Computed values

r²SCAN run on AgPd3La2P4 in P-4m2, arsenic replacing phosphorus (AsP) (site 3 of 3), 12.5% As finished: N(E) within ~0.4 eV of EF = 0.305 states/eV per atom
BEEF-vdW run on Mn3N2 in I4/mmm finished: N(E) within ~0.4 eV of EF = 0.609 states/eV per atom, maximum site-projected spin moment = 2.747 μB [lab value: ordered moment 3.4 μB (for Mn, 11 K, neutron powder diffraction)]
BEEF-vdW run on ZrSc3N4 in Cmmm, neutral scandium vacancy (VSc) (site 2 of 2), 32-atom cell finished: N(E) within ~0.4 eV of EF = 0.088 states/eV per atom
HSE run on ZrTiNb2N4 in P3m1 finished: N(E) within ~0.4 eV of EF = 0.222 states/eV per atom
GGA-PBEsol run on InNb4SiC2 in P-6m2, neutral silicon vacancy (VSi), 32-atom cell finished: N(E) within ~0.4 eV of EF = 0.460 states/eV per atom
GGA-PBEsol run on SnGe3 in P-1, lead replacing tin (PbSn) (next to 2 Ge and 2 Sn), 1 in 8 finished: N(E) within ~0.4 eV of EF = 0.100 states/eV per atom
mBEEF run on Pd2InF8 in C2/m, neutral H interstitial, 33-atom cell (remark: doubtful: the average over energy may be far from the value at the Fermi level itself, and can even change the other way) finished: N(E) within ~0.4 eV of EF = 0.204 states/eV per atom
BEEF-vdW run on TiTaCo2Al4 in Pmm2, Mo substituting for Ta, 1 in 4 finished: N(E) within ~0.4 eV of EF = 0.561 states/eV per atom
SG4 run on PtCu3La2Ge4 in P-4m2, neutral lanthanum vacancy (VLa), 30-atom cell finished: N(E) within ~0.4 eV of EF = 0.490 states/eV per atom
GGA-PBEsol run on PtSbS in P2_13 finished: N(E) within ~0.4 eV of EF = 0.420 states/eV per atom
optB88-vdW run on Ni2PtFe9 in P4/mmm finished: N(E) within ~0.4 eV of EF = 1.107 states/eV per atom, spin polarization near EF = -42.44 %, maximum site-projected spin moment = 2.630 μB
HSEsol run on Ba4GaO in Pmn21, neutral Ba vacancy (13-fold site), 24-atom cell (remark: doubtful: a label or description may not fit the structure that was computed) finished: N(E) within ~0.4 eV of EF = 0.748 states/eV per atom
HSE run on HgGeSe in P3m1, Ga substituting for Hg, 11.1% Ga finished: N(E) within ~0.4 eV of EF = 0.176 states/eV per atom
r²SCAN+SOC run on ZnCu3Au12 in P4/mmm (remark: doubtful) finished: N(E) within ~0.4 eV of EF = 0.314 states/eV per atom
r²SCAN+rVV10 run on NiRhBa2 in R3m finished: N(E) within ~0.4 eV of EF = 0.812 states/eV per atom, spin polarization near EF = -1.50 %, maximum site-projected spin moment = 0.073 μB
r²SCAN+SOC run on ZrHfAsP in P-3m1 finished: N(E) within ~0.4 eV of EF = 0.263 states/eV per atom
r²SCAN run on Ga3Pt4MgSr2 in P-4m2, neutral platinum-on-magnesium antisite defect (PtMg), 40-atom cell finished: N(E) within ~0.4 eV of EF = 0.425 states/eV per atom
HSE06+D3(BJ) run on Pd3Zr2Te10 in P-1, neutral tellurium vacancy (VTe) (site 5 of 5), 30-atom cell (remark: doubtful: the average over energy may be far from the value at the Fermi level itself, and can even change the other way) finished: N(E) within ~0.4 eV of EF = 0.336 states/eV per atom
LDA run on CoPtNiSi6 in P3m1, neutral Pt vacancy, 36-atom cell finished: N(E) within ~0.4 eV of EF = 0.260 states/eV per atom
HSE12s run on WFePd6 in P4/mmm, neutral Pd vacancy (next to 4 Fe and 8 Pd), 32-atom cell finished: N(E) within ~0.4 eV of EF = 0.330 states/eV per atom, spin polarization near EF = 22.25 %, cell spin magnetic moment = 17.41 μB, maximum site-projected spin moment = 3.764 μB
r²SCAN run on AlB2-type MnB2, germanium replacing manganese (GeMn), 1 in 8 (remark: not the ground state) finished: N(E) within ~0.4 eV of EF = 0.356 states/eV per atom, spin polarization near EF = 47.97 %, maximum site-projected spin moment = 3.534 μB
HSE run on Al4AgPd3Y2 in C222 finished: N(E) within ~0.4 eV of EF = 0.488 states/eV per atom
HSE run on Sn2Ni3Au2 in R-3m, neutral interstitial gold (Au(i)), 28-atom cell finished: N(E) within ~0.4 eV of EF = 0.316 states/eV per atom
r²SCAN+SOC run on Nb2Ta3N5 in P-6m2, neutral interstitial nitrogen (N(i)), 40-atom cell finished: N(E) within ~0.4 eV of EF = 0.106 states/eV per atom
LDA run on Mo10Si5P in C2, neutral silicon vacancy (VSi) (next to 8 Mo and 2 P), 32-atom cell finished: N(E) within ~0.4 eV of EF = 0.697 states/eV per atom
HSE12 run on Pt3Sn2S2Se8 in P3m1, bromine replacing sulfur (BrS) (next to 3 Pt), 1 in 6 (remark: doubtful: a missing or small moment may come from starting with too little spin, or none) finished: N(E) within ~0.4 eV of EF = 0.148 states/eV per atom
OFR2 run on hexagonal SnPt, iron replacing platinum (FePt), 1 in 16 finished: N(E) within ~0.4 eV of EF = 0.381 states/eV per atom, spin polarization near EF = -4.41 %, maximum site-projected spin moment = 2.353 μB
AM05 run on Zn2PdHf in F-43m, neutral zinc vacancy (VZn) (next to 4 Hf and 4 Zn), 32-atom cell finished: N(E) within ~0.4 eV of EF = 0.472 states/eV per atom
BEEF-vdW run on Ti5Zr5Ge6 in Amm2, arsenic replacing germanium (AsGe) (site 1 of 4), 1 in 12 finished: N(E) within ~0.4 eV of EF = 0.670 states/eV per atom
r²SCAN run on Mo3ReS4Se4 in P3m1 finished: N(E) within ~0.4 eV of EF = 0.329 states/eV per atom
HSE run on Rh2NiS4 in I4_1/amd, arsenic replacing sulfur (AsS), 1 in 16 finished: N(E) within ~0.4 eV of EF = 0.412 states/eV per atom
rVV10 run on Mo3TaSe4Te4 in P1, neutral selenium vacancy (VSe) (site 2 of 4), 24-atom cell (remark: doubtful: it relaxed to a cell whose proportions differ from the given one's by over 8%) finished: N(E) within ~0.4 eV of EF = 0.195 states/eV per atom